First-principles data

| Crystal | Space group | Case | Method | Remark | Result | observed |
|---|---|---|---|---|---|---|
| trigonal VSnS₃Se | P3m1 | - | optB86b-vdW | doubtful: it includes the strain energy of another functional's geometry | energy of formation -0.63 eV/atom | - |
| hexagonal LaPd₂Al₃ | P6/mmm | - | PBEsol | - | volume 18.2 Å³/atom | volume 18.51 Å³/atom (diffraction) |
| orthorhombic Cu₂SnP₂Cl₂ | Fmm2 | ε_[001] = +2.4%, uniaxial | PBE+D3(BJ) | - | lattice constant a 6.137 Å; lattice constant b 7.759 Å; lattice constant c 12.27 Å; density 4.306 g/cm³; mean distance to the nearest neighbour 2.334 Å; shortest distance from P to its first shell of neighbours 2.129 Å | - |
| trigonal BaSrIn₄Bi₄ | P-3m1 | - | PBE | - | calculated band gap 0.00 eV | - |
| zinc-blende tin carbide | - | - | PBEsol | - | calculated smallest direct gap 0.739 eV | - |
| orthorhombic HfTi₂TaO₈ | Cmmm | - | CHGNet 0.3.0 (machine-learned potential) | - | bulk modulus 180 GPa | - |
| trigonal Na₂TiF₆ (sodium hexafluorotitanate) | P-3m1 | - | GW (G0W0 from PBE) | - | calculated smallest direct gap 8.845 eV | - |
| TaAs2 | C2/m | +1.6% biaxial strain in the (010) plane, other dimensions held | PET-OMAD-S+D3(BJ) (machine-learned potential) | without LO-TO splitting | top optical phonon 262 cm-1 | unstrained TaAs2 (monoclinic, C2/m): highest zone-centre phonon 286.3 cm⁻¹ (single crystal, 10 K, polarized Raman scattering) |